First-principles data

We ran r2SCAN meta-GGA on Al7P4As3 in R3m and found that its a-axis lattice constant is 3.934 Å, its c lattice constant is 67.45 Å, its density ρ is 2.962 g/cm3 and its mean nearest-neighbour (NN) spacing is 2.390 Å.

When FrBa2F5 in I4/mmm (cell parameters taken from FrPb2F5) is calculated with GGA-PBEsol, the theoretical VBM–CBM gap is 5.79 eV.

We ran r2SCAN meta-GGA on ZrRu4Si3 in P4/mmm (cell parameters taken from ZrRu4Al3) and found that its DOS within ~0.2 eV of EF is 0.185 states/eV per atom.

We ran rev-vdW-DF2 on InAu2Sb in Pm (+1.5% uniaxial strain along [010]) and found that its volume per atom is 22.7 Å³ per atom.

When SrPdGa3 in I4mm (on the lattice of SrPdAl3) is calculated with r2SCAN+rVV10, the DOS within ~0.2 eV of EF is 0.393 states/eV per atom.

We ran HSE06 hybrid DFT on Ag3Al5 in Amm2 and found that its enthalpy of formation is -0.02 eV atom⁻¹.

Experiment gives LaCuOS (P4/nmm) a = 3.994, c = 8.521 Å and a density of 6.14 g/cm³ (measured density). When LaCuOS in P4/nmm is calculated with r2SCAN meta-GGA, the a-axis lattice constant is 3.977 Å, the c lattice constant is 8.530 Å, the density ρ is 6.167 g/cm3 and the mean nearest-neighbour (NN) spacing is 2.381 Å.

We ran SevenNet-l3i5 (machine-learned potential) on NbZn2Al in P4/mmm and found that its enthalpy of formation is -0.30 eV atom⁻¹.

We ran GGA-PBEsol on Cs2HgTe in Fm-3m and found that its lowest optical phonon frequency at Γ (imaginary shown as negative) is 29.84 1/cm.

When ordered LuCl1.5I1.5 in P-6 is calculated with DFT-LDA (remark: doubtful: it includes the strain energy of another functional's geometry), the enthalpy of formation is -1.99 eV atom⁻¹.

When SrCd3In6O12Te in R3m is calculated with r2SCAN+D3(BJ)-ATM (remark: doubtful: it includes the strain energy of another functional's geometry), the enthalpy of formation is -1.54 eV atom⁻¹.

When CaZnAgIn in F-43m is calculated with PET-OMAD-S (machine-learned potential), the longitudinal sound speed in the polycrystalline material is 3.510 km/s, the transverse wave speed cT in a polycrystalline solid is 1.753 km/s and the Debye characteristic temperature from elastic data is 215.0 K.

When MgCu2Ga in P4/mmm (under +3.6% shear between [100] and [001]) is calculated with GGA-PBEsol, the DOS within ~0.2 eV of EF is 0.272 states/eV per atom, the mean Fermi speed is 10.64 10⁵ m/s, the elastic strain energy is 3.633 meV atom⁻¹ and the shearing stress is 2.359 GPa.

When CuAg in P6/mmm (on the lattice of CuIn) is calculated with WC, the DOS within ~0.2 eV of EF is 0.324 states/eV per atom.

We ran MACE-MPA-0 (machine-learned potential) on Ru2Pt in Immm (remark: without LO-TO splitting) and found that its highest Γ-point phonon frequency is 178 1/cm.

As measured, LaNbO4 (C2/c) has an optical gap of 4.35 eV (from a fit that allows for excitons, at an unstated temperature, by diffuse reflectance, on a powder). We ran HSE06 hybrid DFT on LaNbO4 in I4_1/a and found that its theoretical VBM–CBM gap is 5.88 eV.